Computed values

According to r2SCAN, Tl6Ti2O6S [C2/m] has a modulus of elasticity in shear of 9 GPa and an elastic modulus (E) of 24 GPa.
At the r2SCAN level, pyrochlore cadmium pyroniobate shows a formation enthalpy of -2.36 eV atom⁻¹.
According to r²SCAN with the gap of HSE06, with independent particles, Ir₃VTaMgSb₃ [#8] has a k_film(365 nm) of 2.29 and a refractive index n of the film at 365 nm of 4.15.
According to Boltzmann equation in r²SCAN, cubic cadmium telluride (temperature: 300) has an average lattice thermal conductivity at 300 K (r2SCAN) of 6.2 W m-1 K-1, a lowest principal lattice thermal conductivity at 300 K from the phonon Boltzmann equation with r2SCAN force constants of 6.18 W m-1 K-1, an anisotropy factor κ_lat(max)/κ_lat(min) at T = 300 K from the BTE with the r2SCAN meta-GGA of 1.00, a r2SCAN BTE mode-averaged phonon linewidth normalized by frequency at 300 K of 2.70 % and a fraction of the phonon thermal conductivity carried by interband tunneling at 300 K (r2SCAN BTE) of 1.77 %. When CdTe (F-43m) is measured, the thermal conductivity is 7.5 W/(m K) (300 K).
At the r2SCAN level, WNb₂Te₃S₆ [#26] shows a width of the spectral range with hyperbolic behavior of 0.13 eV, a CIELAB chroma of 9, a perceptual lightness L* of 65, a CIELAB a* of 9, a CIE 1976 colour parameter b* of 0.0 and a smallest principal value of ħω_p of 1.03 eV.
At the r2SCAN level, the (100) GaMgLi₂ surface [#129] shows a WF of 3.86 eV.
At the r²SCAN+rVV10 level, La4Se4I [I4/m] shows a modulus of elasticity in shear of 26 GPa and an elastic modulus (E) of 66 GPa.
According to r²SCAN+U, MoO₂H [#31] (remark: without LO-TO splitting) has an ω_max(Γ) of 2400 cm-1.
According to strained cells' stresses (r²SCAN+rVV10), In4S3 [Pnnm] (temperature: 600, bands: hse06, carriers: holes, doping: 19) has a longitudinal modulus CL as entered in AMSET of 63 GPa.
According to r2SCAN, V₄ZnO₁₁ [#12] has a V/N of 13.1 Å3/atom.
According to derived from AMSET without the carriers' screening of phonons (r²SCAN's bands fitted to HSE06's, with spin-orbit coupling), and from the phonons' Boltzmann equation (r²SCAN+rVV10), TiCu₃Te₃I [#160] (temperature: 300, bands: hse06, carriers: electrons, doping: 19) has a peak n-type ZT at 300 K with the calculated lattice thermal conductivity of 0.15.
According to r2SCAN, WZr₃C₄ [#166] has a K0 of 266 GPa.
At the r2SCAN level, the (001) stannite copper cadmium germanium selenide surface [#121] shows an ionization potential (IP) of 4.98 eV.
At the r²SCAN+rVV10 level, MgGe3Te4 [R3m] shows a formation enthalpy of -0.28 eV atom⁻¹.
According to r2SCAN, Al₄Co₂O₉ [#165] has a density of 4.81 g cm⁻³, a ΔE vs. competing phases of 32 meV atom⁻¹ and a cohesive energy (E_coh) of 5.91 eV atom⁻¹.
According to r2SCAN, CrZrV2O6 [R3] has a magnetic moment of 0.20 μ_B/atom.
According to AMSET without the carriers' screening of phonons (r²SCAN's bands fitted to HSE06's, with spin-orbit coupling), ruthenium tetraphosphide [#14] (temperature: 600, bands: hse06, carriers: holes, doping: 19) has a Seebeck coefficient calculated with AMSET at 600 K and a hole concentration of 10¹⁹ cm⁻³ of 315 μV K⁻¹, a maximum p-type power factor at 600 K from AMSET of 23.9 μW/(cm K²), a peak thermoelectric power factor (PF) for holes along the most favorable axis calculated with AMSET at 600 K of 46.6 μW/(cm K²), an AMSET p-type PF_best/PF_worst at 600 K and the optimal doping for the best axis of 4.5 and a peak p-type ZT at 600 K with an assumed lattice thermal conductivity of 0.73.
At the r²SCANh level, W₆VO₁₂ [#146] shows a computed minimum direct band gap of 1.31 eV, a computed band gap in the presence of spin-orbit coupling of 1.13 eV and a density of 9.18 g cm⁻³.
According to r²SCAN+rVV10, Ta3Rh4In2Sb3 [P-43m] has a formation enthalpy of -0.48 eV atom⁻¹.
According to r2SCAN, Ba2SiSb4 [C2/m] has a formation enthalpy of -0.69 eV atom⁻¹.
According to r²SCAN+rVV10, MoZnN₂ [#186] has a formation enthalpy of -0.49 eV atom⁻¹.
According to an optimally tuned hybrid with spin-orbit coupling, W₂NaSbO₈ [#1] has a computed band gap of 4.40 eV.
At the rev-vdW-DF2 level, GaAsS3 [Cmc21] shows a density of 3.68 g cm⁻³ and a ΔE vs. competing phases of 40 meV atom⁻¹.
According to r2SCAN, Ir₂RhNi₂ [#71] has a ⟨ε2^inter⟩ (λ = 800–2500 nm) of 95.9, an average C_abs/V of a small sphere in water (λ = 700–1350 nm) of 2.0 μm² per μm³ and an average C_abs/V of a small sphere in water (λ = 400–700 nm) of 8.1 μm² per μm³.
According to r2SCAN, the (100) Ti₃ScN₃ surface [#221] has a surface energy of 1.50 J/m².
At the r2SCAN level, IrAcCa₄ [#87] shows a density of 4.09 g cm⁻³, a ΔE vs. competing phases of 5 meV atom⁻¹, a cohesive energy (E_coh) of 3.44 eV atom⁻¹ and a D(EF) of 0.59 per eV per atom.
At the LDA level, In₃PtRh₂Zr₂Sc [#38] shows a formation enthalpy of -0.75 eV atom⁻¹.
At the r²SCAN+rVV10 level, GeSiSe3 [C2/m] shows a density of 4.45 g cm⁻³, a ΔE vs. competing phases of 63 meV atom⁻¹ and a cohesive energy (E_coh) of 3.73 eV atom⁻¹.
According to r²SCAN+rVV10, the (110) IrRhY₂Te₂ surface [#122] has a surface energy of 1.19 J/m².
At the r²SCAN+U level, Mn₃NiNd₄O₁₂ [#2] shows a r2SCAN+U BTE phonon MFP at 50% thermal conductivity accumulation at 300 K of 51.1 nm and a relative weight of four-phonon processes in the scattering of heat-conducting phonons at 300 K (r2SCAN+U Boltzmann transport) of 3.3 %.
According to G0W0 with spin-orbit coupling, rhombohedral perovskite mercury titanate [#161] has a computed band gap of 2.57 eV.
According to r²SCAN, harmonic, SiO2 [R-3c] has a lowest zone-centre optical mode frequency calculated with r2SCAN (negative if imaginary) of 84 cm-1, a highest optical phonon frequency at the Gamma point calculated with r2SCAN without LO/TO splitting of 1215 cm-1, a lowest r2SCAN phonon frequency at zone-boundary points q = G/2 (negative if imaginary) of 79 cm-1, a r2SCAN most negative phonon frequency (0 if no imaginary modes) of 0 cm-1, an upper limit of the r2SCAN phonon spectrum of 1257 cm-1 and a first moment of the normalized r2SCAN phonon density of states of 568 cm-1. Measurements on SiO2 (P42/mnm) find a highest zone-centre phonon of 966.2 cm⁻¹ (Raman).